Simulation summary

| formula | space group | case | expt. | theory | result |
|---|---|---|---|---|---|
| SRO | No. 11 | - | SrRuO3 (orthorhombic, Pnma): density = 6.484 g/cm³ | HSE06 | a-axis length 6.190 Å; lattice parameter b 3.172 Å; c-axis length 6.514 Å; ρ 6.333 g cm⁻³; average nearest-neighbor distance 2.027 Å; lattice angle β of the conventional cell 104.0 deg |
| C10H20N6NiO8S2 | No. 2 | at 2 gigapascals | C10H20N6NiO8S2 (P-1): a = 6.389, b = 8.488, c = 8.948 Å (293 K, X-ray diffraction, on the paper's own axes) | rVV10 | a-axis length 6.290 Å; lattice parameter b 8.092 Å; c-axis length 8.774 Å; ρ 1.984 g cm⁻³; average nearest-neighbor distance 1.165 Å; shortest S nearest-neighbour distance 1.731 Å |
| elpasolite Cs2KGaF6 | - | - | - | r²SCAN | a-axis length 8.978 Å; ρ 4.485 g cm⁻³; average nearest-neighbor distance 2.235 Å |
| Ir4CuAl3 | Pmmm | at 1.5 GPa | - | PBEsol | a-axis length 2.972 Å; lattice parameter b 4.199 Å; c-axis length 8.413 Å; ρ 14.45 g cm⁻³; average nearest-neighbor distance 2.554 Å; average distance from the Ir site to its first coordination shell 2.635 Å |
| bismuth oxytelluride | No. 139 | uniaxially strained by +0.5% along [110] | unstrained Bi2O2Te (tetragonal layered, I4/mmm): a = 3.98, c = 12.7 Å | HSE06 | a-axis length 3.979 Å; c-axis length 12.70 Å; ρ 9.543 g cm⁻³; average nearest-neighbor distance 2.550 Å; shortest O nearest-neighbour distance 2.333 Å; longest O bond length in the first coordination shell 2.333 Å |
| Pt4Pd5 | I4/mmm | at 2 GPa | - | r²SCAN | a-axis length 9.947 Å; c-axis length 2.753 Å; ρ 16.00 g cm⁻³; average nearest-neighbor distance 2.709 Å; shortest Pd nearest-neighbour distance 2.709 Å; longest Pd bond length in the first coordination shell 2.753 Å |
| anti-ThCr2Si2-type Dy2BiO2 | - | at 2.5 gigapascals | Dy2BiO2 (ThCr2Si2 type, I4/mmm) at ambient pressure: a = 3.876, c = 13.233 Å | PBEsol | a-axis length 3.807 Å; c-axis length 13.12 Å; ρ 9.885 g cm⁻³; average nearest-neighbor distance 2.452 Å; shortest Dy nearest-neighbour distance 2.200 Å; longest Dy bond length in the first coordination shell 2.200 Å |
| V-Fe-Co compound V2FeCo3 | No. 5 | +3% (001) biaxial strain | - | PBEsol | a-axis length 4.416 Å; lattice parameter b 7.822 Å; c-axis length 4.196 Å; ρ 8.120 g cm⁻³; average nearest-neighbor distance 2.427 Å; shortest Co nearest-neighbour distance 2.405 Å |
| cubic double perovskite strontium aluminum tantalate | - | - | a = 7.795 Å (polycrystal) | r²SCAN | a-axis length 7.794 Å; ρ 6.721 g cm⁻³; average nearest-neighbor distance 2.089 Å; shortest Al nearest-neighbour distance 1.913 Å; longest Al bond length in the first coordination shell 1.913 Å |
| PtFe6Ni7 | P4/mmm | at 3 GPa | - | r²SCAN | a-axis length 2.537 Å; c-axis length 24.66 Å; ρ 9.841 g cm⁻³; average nearest-neighbor distance 2.496 Å; shortest Fe nearest-neighbour distance 2.492 Å; longest Fe bond length in the first coordination shell 2.537 Å |
| C8H2Cl4O4 | No. 12 | at 6 gigapascals | - | HSE06+D3 | a-axis length 7.788 Å; lattice parameter b 10.63 Å; c-axis length 5.056 Å; ρ 2.412 g cm⁻³; average nearest-neighbor distance 1.332 Å; shortest Cl nearest-neighbour distance 1.685 Å |
| calcium zinc arsenide (CaZnAs) | No. 12 | - | - | HSE06 | a-axis length 10.06 Å; lattice parameter b 4.221 Å; c-axis length 6.628 Å; ρ 4.329 g cm⁻³; average nearest-neighbor distance 2.701 Å; lattice angle β of the conventional cell 100.5 deg |
| Ti-Co-Cu-Rh compound Ti2Co4CuRh | No. 123 | at 7.5 gigapascals | - | PBEsol | a-axis length 3.604 Å; c-axis length 13.92 Å; ρ 9.147 g cm⁻³; average nearest-neighbor distance 2.486 Å; shortest Cu nearest-neighbour distance 2.460 Å; longest Cu bond length in the first coordination shell 2.549 Å |
| zinc indium selenide | No. 160 | +2% (0001) biaxial strain | unstrained ZnIn2Se4 (defect chalcopyrite, I-4): density = 5.44 g/cm³ | HSE06+D3 | a-axis length 4.125 Å; c-axis length 38.30 Å; ρ 5.392 g cm⁻³; average nearest-neighbor distance 2.576 Å; shortest Se nearest-neighbour distance 2.449 Å; longest Se bond length in the first coordination shell 2.848 Å |
| gold indium tin antimonide (Au4In3Sn3Sb2) | No. 160 | +1% (0001) biaxial strain | - | r²SCAN | a-axis length 4.699 Å; c-axis length 47.34 Å; ρ 9.531 g cm⁻³; average nearest-neighbor distance 2.869 Å; shortest In nearest-neighbour distance 2.810 Å; longest In bond length in the first coordination shell 3.409 Å |
| Cs2KSbF6 | No. 225 | - | - | HSE06 | a-axis length 9.571 Å; ρ 4.096 g cm⁻³; average nearest-neighbor distance 2.472 Å |
| Ti2IrPtCu2Al2 | No. 115 | - | - | r²SCAN | a-axis length 4.305 Å; c-axis length 6.090 Å; ρ 9.769 g cm⁻³; average nearest-neighbor distance 2.629 Å |
| MoSe2 | P21/m | - | MoSe2 (hexagonal, P63/mmc): density = 6.9806 g/cm³ (single crystal) | r²SCAN+D3(BJ) | a-axis length 5.937 Å; lattice parameter b 3.284 Å; c-axis length 6.548 Å; ρ 6.608 g cm⁻³; average nearest-neighbor distance 2.531 Å; lattice angle β of the conventional cell 91.61 deg |
| ScMnAsO | No. 129 | all spins aligned parallel | - | PBEsol | a-axis length 3.672 Å; c-axis length 8.132 Å; ρ 5.780 g cm⁻³; average nearest-neighbor distance 2.225 Å |
| Sr5N2Se2 | No. 12 | - | - | HSE06 | a-axis length 14.22 Å; lattice parameter b 5.034 Å; c-axis length 8.122 Å; ρ 4.349 g cm⁻³; average nearest-neighbor distance 2.677 Å; lattice angle β of the conventional cell 125.0 deg |
| Hf2Ta2S5Se3 | No. 156 | at 6 gigapascals | - | r²SCAN+D3(BJ) | a-axis length 3.466 Å; c-axis length 22.50 Å; ρ 7.918 g cm⁻³; average nearest-neighbor distance 2.503 Å; shortest S nearest-neighbour distance 2.463 Å; longest S bond length in the first coordination shell 2.477 Å |
| copper silver vanadium oxide (CuAg3V4O12) | No. 71 | +1.5% (001) biaxial strain | - | PBEsol | a-axis length 7.449 Å; lattice parameter b 7.449 Å; c-axis length 7.298 Å; ρ 6.421 g cm⁻³; average nearest-neighbor distance 1.977 Å; shortest Cu nearest-neighbour distance 2.015 Å |
| TiSn3S6Se2 | No. 5 | -1.6% (100) biaxial strain | - | r²SCAN | a-axis length 12.68 Å; lattice parameter b 7.276 Å; c-axis length 7.273 Å; ρ 4.469 g cm⁻³; average nearest-neighbor distance 2.513 Å; shortest S nearest-neighbour distance 2.379 Å |
| calcium aluminum telluride (CaAl2Te4) | No. 97 | +2% (110) biaxial strain | - | HSE06 | a-axis length 8.183 Å; c-axis length 6.811 Å; ρ 4.404 g cm⁻³; average nearest-neighbor distance 2.750 Å; shortest Te nearest-neighbour distance 2.632 Å; longest Te bond length in the first coordination shell 2.643 Å |